First-principles data

- monoclinic AuGaSeS (C2): DFT (PBEsol) ε(0) 10.4
- orthorhombic Ca4SbCl5 (Immm): DFT (PBEsol) (remark: doubtful) ε(0) 10.5
- orthorhombic magnesium orthostannate (Pbam): r2SCAN+D3(BJ) ε(0) 10.0; vs measured: Mg2SnO4 (alloy, Fd-3m): static permittivity 7.6 (microwave cavity)
- monoclinic YAgSSe (P21): DFT (PBEsol) (remark: doubtful) ε(0) 18.2
- Ga3AlP2As2 (R3m), +1% biaxial strain in the (11-20) plane: r2SCAN meta-GGA ε(0) 11.9
- MgZn4Te3Se2 (P1): r2SCAN meta-GGA ε(0) 9.7
- monoclinic Al2Te3Se2 (Cm): DFT (PBEsol) ε(0) 22.6
- hexagonal TiSi2C3 (P63mc): SOGGA11 ε(0) 17.0